{"formula": "Cd₆S₅Se", "sg": "P4̄m2", "xc": "Stillinger-Weber (force field)", "G_Hill [GPa]": 39.58, "Young's modulus (Voigt–Reuss–Hill average) [GPa]": 97.26, "elastic stiffness constant C11 [GPa]": 115.1, "elastic stiffness constant C12 [GPa]": 26.37, "elastic stiffness constant C13 [GPa]": 37.57, "elastic stiffness constant C33 [GPa]": 104.1}
{"formula": "Sn₂Se₃S", "sg": "R3̄m", "xc": "LDA", "formation enthalpy [eV atom⁻¹]": -0.36}
{"formula": "TaVSe₅", "sg": "I4mm", "xc": "PBEsol", "mean atomic volume [Å³/atom]": 36.2}
{"formula": "Mn3InC", "sg": "Pm-3m", "case": "spins alternating (111) planes", "xc": "r2SCAN", "density of states within about 0.4 eV of the Fermi energy [states/eV per atom]": 0.810, "largest atomic spin magnetic moment [μB]": 2.356}
{"formula": "InGaAl₂O₆", "sg": "R3", "case": "-3% (101̄0) biaxial strain, out-of-plane dimension fixed", "xc": "PBE", "calculated energy gap [eV]": 3.38}
{"formula": "YVO₃", "sg": "Imma", "case": "uniaxial strain ε = -1% along [010]", "xc": "PBEsol", "density of states within about 0.2 eV of the Fermi energy [states/eV per atom]": 0.540, "electron spin polarization in an energy window around EF [%]": 98.01, "largest atomic spin magnetic moment [μB]": 1.758, "strain energy [meV/atom]": 0.856, "uniaxial stress (tension positive) [GPa]": -2.152, "lab value": "unstrained YVO3 (low-temperature perovskite phase (below 75 K), Pnma): ordered moment = 1.72 μB (single crystal, for V, neutron diffraction magnetic refinement)"}
{"formula": "GaAl₂BN₄", "sg": "P3m1", "xc": "SevenNet-0 (machine-learned potential)", "minimum optical phonon frequency ω_min at the Γ point (imaginary modes negative) [cm-1]": 111.7}
{"formula": "Ce", "sg": "Fm3̄m", "case": "initially C2/m", "xc": "PET-OMat-S (machine-learned potential)", "mean atomic volume [Å³/atom]": 26.4, "lab value": "Ce (P63/mmc): volume = 34.38 Å³/atom (diffraction)"}
{"formula": "HfSSe", "case": "2D sheet, in-plane strain: +1.5%, biaxial", "xc": "PET-MAD-S 1.6 (machine-learned potential)", "remark": "without LO-TO splitting", "top zone-centre optical mode [cm-1]": 295}
{"formula": "epsilon-LiV₂O₅", "xc": "LAK", "net spin moment [μB per atom]": 0.12}
{"formula": "InP", "sg": "P6₃mc", "case": "at the lattice parameters of InAs", "xc": "revTPSS", "calculated energy gap [eV]": 0.31, "lab value": "InP (P63mc): band gap = 1.42 eV (nanostructure, 300 K, photoluminescence)"}
{"formula": "FeSbS₄", "sg": "Cmmm", "xc": "MACE-MPA-0 (machine-learned potential)", "mean atomic volume [Å³/atom]": 20.4}
{"formula": "Pb2SSe", "sg": "P4/nmm", "case": "+2.25% shear strain between [100] and [001]", "xc": "rVV10", "remark": "doubtful", "shortest S–neighbor distance in the first coordination shell [angstrom]": 2.998}
{"formula": "rutile SnO₂", "case": "+2% (110) biaxial strain", "xc": "r2SCAN", "mean atomic volume [Å³/atom]": 12.5, "lab value": "unstrained SnO2 (P42/mnm): volume = 11.92 Å³/atom (diffraction)"}
{"formula": "zincblende ZnS", "sg": "F4̄3m", "xc": "PET-OMat-S (machine-learned potential)", "mean atomic volume [Å³/atom]": 20.2, "lab value": "volume = 19.84 Å³/atom (diffraction)"}
{"formula": "Li2MnCoAs2", "sg": "P-4m2", "case": "+0.8% uniaxial strain along [100]", "xc": "PBE", "remark": "doubtful", "density of states within about 0.2 eV of the Fermi energy [states/eV per atom]": 0.585, "electron spin polarization in an energy window around EF [%]": -10.63, "largest atomic spin magnetic moment [μB]": 2.377, "strain energy [meV/atom]": 0.187, "uniaxial stress (tension positive) [GPa]": 0.821}